{"formula": "Pb2ZrSnO6", "sg": "Amm2, No. 38", "case": "-0.75% (100) biaxial strain", "xc": "DFT (PBE)", "calculated energy gap [eV]": 2.25}
{"formula": "cesium lithium lanthanum chloride", "sg": "P4/mmm, No. 123", "case": "P4/mmm atomic arrangement with 67% mixed pairs", "xc": "rSCAN", "calculated energy gap [eV]": 4.02}
{"formula": "ZrSiS", "sg": "P4/nmm", "case": "+1.6% uniaxial strain along [100]", "experiment": "unstrained ZrSiS (tetragonal layered, P4/nmm): band gap 0 eV (metallic, no gap)", "xc": "DFT (PBE)", "calculated energy gap [eV]": 0.00}
{"formula": "manganese metagermanate ilmenite", "case": "under uniaxial strain of -3.6% in the [0001] direction", "xc": "hybrid DFT (HSE06)", "calculated energy gap [eV]": 3.38}
{"formula": "lonsdaleite (C)", "sg": "P63/mmc", "case": "+1.6% biaxial strain in the (0001) plane, other dimensions held", "experiment": "unstrained C (diamond, Fd-3m): band gap 5.4 eV (298 K)", "xc": "revPBE+D3(BJ)", "calculated energy gap [eV]": 4.05}
{"formula": "W2Te3S", "case": "sheet, +3% biaxial strain in its plane", "xc": "hybrid DFT (HSE06)", "calculated energy gap [eV]": 1.44}
{"formula": "h-boron nitride", "sg": "P63/mmc, No. 194", "case": "shear strain of +2.25% between the [11-20] and [1-100] directions", "experiment": "unstrained BN (P63/mmc): optical gap 5.96 eV (deep-UV photoluminescence)", "xc": "HSE06@PBE", "calculated energy gap [eV]": 4.79}
{"formula": "1T-tin(IV) selenide", "case": "+1% (0001) biaxial strain", "experiment": "unstrained SnSe2 (P-3m1): band gap 1.2 eV (300 K, optical absorption)", "xc": "DFT (r2SCAN)", "calculated energy gap [eV]": 0.53}
{"formula": "Li2BiNbO6", "sg": "Amm2, No. 38", "case": "under uniaxial strain of -3% in the [010] direction", "xc": "B3LYP", "calculated energy gap [eV]": 2.04}
{"formula": "gamma′-trinickel aluminide", "sg": "Pm-3m, No. 221", "case": "under uniaxial strain of +2.4% in the [001] direction", "experiment": "unstrained Ni3Al (Cu3Au type, Pm-3m): band gap 0 eV (a metal, no gap)", "xc": "optB88-vdW", "calculated energy gap [eV]": 0.00}
{"formula": "Nb3V2CN4", "sg": "Amm2, No. 38", "case": "(010) plane strained biaxially by +4.5%, remaining dimensions unchanged", "xc": "DFT (PBEsol)", "calculated energy gap [eV]": 0.00}
{"formula": "zinc-blende Si0.5Ge0.5", "case": "P = 4 GPa", "experiment": "Si0.5Ge0.5 (alloy, amorphous): optical gap 1.43 eV (film, hydrogenated a-Si,Ge:H, about 50 at.% Ge, magnetron sputtered, Tauc plot)", "xc": "hybrid DFT (HSE06)", "calculated energy gap [eV]": 1.01}
{"formula": "potassium dichloroargentate(I)", "sg": "P-3m1, No. 164", "xc": "HSE06@PBE", "calculated energy gap [eV]": 4.15}
{"formula": "hafnium orthosilicate", "sg": "F-43m, No. 216", "experiment": "HfSiO4 (amorphous): band gap 6.0 eV", "xc": "PBE0", "calculated energy gap [eV]": 7.10}
{"formula": "Sn2SiGeSe8", "case": "free-standing 2D crystal, under an in-plane biaxial strain of +2.4%", "xc": "r2SCAN+rVV10", "calculated energy gap [eV]": 0.38}
{"formula": "Pb2SnHfO6", "sg": "P4/mmm", "xc": "DFT (PBE)", "calculated energy gap [eV]": 2.50}
{"formula": "Mg2GeSiO6", "sg": "R3, No. 146", "xc": "PBEsol0", "calculated energy gap [eV]": 6.96}
{"formula": "GeSi2O6", "sg": "C2, No. 5", "case": "under uniaxial strain of -1.2% in the [100] direction", "xc": "PBE+D3(BJ)", "calculated energy gap [eV]": 4.57}
{"formula": "lithium orthoantimonate", "sg": "I4/mmm, No. 139", "case": "(001) plane strained biaxially by +2.4%, remaining dimensions unchanged", "xc": "DFT (PBEsol)", "calculated energy gap [eV]": 1.74}
{"formula": "Ce2TiO6", "sg": "P-3m1, No. 164", "xc": "hybrid DFT (HSE06)", "calculated energy gap [eV]": 2.53}
{"formula": "CdHgZnTe3", "sg": "P3m1, No. 156", "xc": "DFT (PBEsol)", "calculated energy gap [eV]": 0.00}
{"formula": "GeZrO3", "sg": "Amm2, No. 38", "case": "cell parameters taken from GeSnO3", "xc": "HSE06@PBE", "calculated energy gap [eV]": 3.49}
{"formula": "HfSnS2Se2", "case": "sheet, +3% biaxial strain in its plane", "xc": "DFT-LDA", "calculated energy gap [eV]": 0.00}
{"formula": "layered perovskite distrontium titanate", "experiment": "band gap 3.52 eV (powder, 295 K, diffuse reflectance)", "xc": "SCAN", "calculated energy gap [eV]": 2.37}
{"formula": "BeSiCSe", "case": "free-standing 2D crystal", "xc": "DFT (PBE)", "calculated energy gap [eV]": 0.76}
{"formula": "24R-zinc(II) sulfide", "case": "under uniaxial strain of +2% in the [0001] direction", "experiment": "unstrained ZnS (phase not stated): band gap 3.68 eV (300 K)", "xc": "DFT (PBEsol)", "calculated energy gap [eV]": 1.99}
{"formula": "ScGe2SbTe5", "sg": "P3m1", "xc": "DFT (r2SCAN)", "calculated energy gap [eV]": 0.35}
{"formula": "CdFeO2", "sg": "P4/mmm", "xc": "DFT (PBEsol)", "calculated energy gap [eV]": 0.00}
{"formula": "ordered GeSe0.5Te0.5", "case": "free-standing 2D crystal, uniaxially strained in-plane by -1%, normal to a shortest lattice vector", "xc": "PBE0@PBE", "calculated energy gap [eV]": 1.60}
{"formula": "MgCdZnO3", "sg": "Cm", "case": "+1% biaxial strain in the (001) plane", "xc": "HSE06@PBE", "calculated energy gap [eV]": 2.30}
{"formula": "Hf3ZrTi2N6", "sg": "P-1, No. 2", "xc": "r2SCAN+SOC", "calculated energy gap [eV]": 0.00}
{"formula": "Ba4GaTaO8", "sg": "C2/m, No. 12", "case": "under uniaxial strain of +3.6% in the [100] direction", "xc": "HSE06@PBE", "calculated energy gap [eV]": 4.97}